{"compound": "rock-salt niobium carbide", "space_group": "Fm-3m", "system": "(001) surface plane, slab thickness = 9.0 Å", "method": "r2SCAN", "workfunction [eV]": 3.52, "experiment": "NbC (Fm-3m): work function 3.8 eV"}
{"compound": "ordered W0.5Mo0.5", "space_group": "Cmmm", "system": "(100) surface plane, slab thickness = 6.3 Å", "method": "PBE", "workfunction [eV]": 3.99}
{"compound": "CoFe", "space_group": "Pm-3m", "system": "(110) surface plane, slab thickness = 5.9 Å", "method": "PBEsol", "workfunction [eV]": 5.01}
{"compound": "CoPtNi", "space_group": "I4mm", "system": "(110) surface plane, slab thickness = 7.4 Å", "method": "r2SCAN", "workfunction [eV]": 5.02}
{"compound": "AuGa", "space_group": "Pnma", "system": "(001) surface plane, slab thickness = 9.7 Å", "method": "PBE+D4", "workfunction [eV]": 4.26}
{"compound": "ScInNb2S4Se4", "space_group": "Cm", "system": "ultrathin sheet, 2L", "method": "r2SCAN+rVV10", "workfunction [eV]": 5.70}
{"compound": "Al", "system": "(111) film, about 9 Å thick, with In for the outermost Al", "method": "revPBE", "workfunction [eV]": 3.57}
{"compound": "SnSe2", "system": "Bi substituting for Sn in a sheet, 8.33% Bi", "method": "LDA", "workfunction [eV]": 6.10}
{"compound": "ordered Zr0.5Ti0.5N", "space_group": "Pmmn", "system": "(001) surface plane, slab thickness = 12.4 Å", "method": "WC", "workfunction [eV]": 2.97}
{"compound": "cupric oxide", "space_group": "P4_2/mmc", "system": "(101) surface plane, slab thickness = 7.6 Å", "method": "PBE+D3(BJ)", "workfunction [eV]": 5.32, "experiment": "CuO (C2/c): work function 5.34 eV (photoemission)"}
{"compound": "LaFeSi", "space_group": "P4/nmm", "system": "(100) surface plane, slab thickness = 6.1 Å", "method": "r2SCAN+rVV10", "remark": "doubtful", "workfunction [eV]": 2.64, "experiment": "LaFeSi (P4/nmm): work function 3.2 eV (powder)"}
{"compound": "manganese sulfide", "system": "(001)-oriented film, ≈12 Å thick, Mn → Cd substitution at the outermost Mn sites", "method": "PBEsol", "workfunction [eV]": 3.13}
{"compound": "AgCuZn2", "space_group": "P4/mmm", "system": "(110) surface plane, slab thickness = 4.3 Å", "method": "PBE", "workfunction [eV]": 4.29}
{"compound": "TaGa3", "space_group": "I4/mmm", "system": "(100) surface, 3.8 Å film", "method": "PBE", "workfunction [eV]": 3.86}
{"compound": "RuRhCoAl3", "space_group": "Amm2", "system": "(010) surface plane, slab thickness = 4.1 Å", "method": "r2SCAN", "workfunction [eV]": 4.79}
{"compound": "HfTaN2", "space_group": "P-6m2", "system": "(11-20) surface plane, slab thickness = 6.0 Å", "method": "PBEsol", "workfunction [eV]": 4.11}